First-principles data

strained cells' stresses (r²SCAN+rVV10) predicts that SnGeS2 in P21/m (temperature: 600, bands: hse06, carriers: electrons, doping: 19) has a P-wave modulus (AMSET input) of 60 GPa.
DFT-r2SCAN gives Se$_{4}$SiV$_{2}$ in Pnma a shear modulus G of 35 GPa and a Young's modulus of 88 GPa.
DFT-r2SCAN predicts that Ta5Sn2Ge in I4/mcm has a net spin moment of 0.00 Bohr magnetons per atom.
isotropic Eliashberg theory in PBEsol, with spin-orbit coupling predicts that NbPo$_{3}$ in Cmcm has an isotropic Eliashberg T$_{c}$ with SOC of 0.0 K.
r²SCAN+rVV10 gives the cesium indium arsenide CsInAs$_{4}$ in C2 (temperature: 300) a phonon thermal conductivity along the c axis at 300 K from r2SCAN Boltzmann transport calculations of 0.63 W/m·K.
DFT-HSE06 predicts that GaGe$_{3}$O$_{16}$TaTi$_{3}$ in Cmmm has a calculated bandgap energy of 3.48 eV.
DFT-r2SCAN predicts that the (101) intermetallic Na$_{4}$AgAu surface in I422 has a surface formation energy of 0.38 J/m2.
DFT (LDA) gives Er7In9O24 in R-3 a compression modulus of 171 GPa.
DFT-r2SCAN predicts that Pt5Te4 in P21/c has a V/N of 21.9 Å^3/atom.
DFT-r2SCAN gives the (110) ScV$_{4}$C$_{4}$H surface in I4/m a surface formation energy of 2.02 J/m2.
DFT-HSE06 gives N$_{4}$Si$_{2}$Ti in P-3m1 a ΔE$_{f}$ of -1.23 eV atom⁻¹.
DFT-r2SCAN gives the copper nickel fluoride CuNi$_{8}$F$_{24}$ in P1 a compression modulus of 60 GPa.
DFT-HSE06 gives orthorhombic GeMgN$_{2}$ a calculated E$_{g}$^dir of 4.18 eV, a calculated energy gap including spin-orbit interaction of 4.17 eV, a mass density of 4.43 g/cc and an energy above the lowest-energy combination of other phases of -249 meV per atom. In experiments on it, the density is 4.41 g/cm³ (X-ray density, X-ray powder diffraction). In experiments on GeMgN2 (Pna21), the band gap is 4.28 eV (film, optical transmittance).
DFT-HSE06 predicts that the yttrium tantalum niobium oxide YTa$_{2}$NbO$_{6}$ in Cmcm (temperature: 300) has a c-axis lattice thermal conductivity at 300 K from the Boltzmann transport equation with HSE06 of 9.54 W/m·K.
DFT-r2SCAN gives the chromium beryllium silicide Cr$_{2}$BeSi$_{3}$ in P3$_{1}$12 a compression modulus of 182 GPa.
the Bethe-Salpeter equation (on r²SCAN's bands) gives the calcium aluminum vanadium oxide Ca$_{2}$AlVO$_{6}$ in P2$_{1}$/c a S$_{1}$ exciton binding energy (BSE) of 0.788 eV, an E(first bright exciton) − E(S$_{1}$) of 517 meV, an energy difference ΔE between the first non-dark singlet state and the lowest singlet state of 387 meV and an exciton singlet–triplet splitting of 229.3 meV.
HSE06, with r²SCAN's spin-orbit correction gives Ca$_{4}$GeS$_{8}$SnSr$_{2}$ in Cm (wavelength: 580, thickness: 500, diameter: 5, bias: 0, gap: HSE06, bands: semilocal) a calculated photodiode band gap of 1.46 eV.
DFT-r2SCAN predicts that the (111) D022 Pd$_{3}$Ta surface in I4/mmm has a WF of 4.52 eV.
DFT-r2SCAN gives CHf$_{3}$MgN$_{3}$ in Pm-3m a lowest plasma energy E$_{p}$ over electric-field directions of 4.88 eV, an ω$_{p}$,mid/ω$_{p}$,max (principal values) of 1, a solar absorptance of a flat surface of 56 %, a T$_{vis}$ (daylight, 200 nm thick film) of 4 %, a LSPR quality factor −ε′/ε″ (λ = 555 nm) of 0.00 and a R at 555 nm of 14 %.
DFT-r2SCAN predicts that Sc5GeSe5 in C2/m has a compression modulus of 73 GPa.
DFT-r2SCAN predicts that the (111) face of calcium yttrium oxide CaY$_{2}$O$_{4}$ in Fd-3m has a surface formation energy of 1.55 J/m2.
r²SCAN+U with the gap of HSE06, with independent particles gives Pb2FeMoO6 in C2/m an optical constant k of the film at 365 nm of 0.66 and a real part of the film's complex refractive index at 365 nm of 3.35.
HISS gives CLi$_{2}$Lu$_{2}$O$_{2}$ in R-3m a HISS-predicted energy gap of 1.60 eV and a calculated smallest vertical gap relative to the band gap E$_{g}$, both from HISS of 0.30 eV.
DFT-r2SCAN predicts that MgIn2O4 in R3m has a shear modulus G of 50 GPa and a Young's modulus of 134 GPa.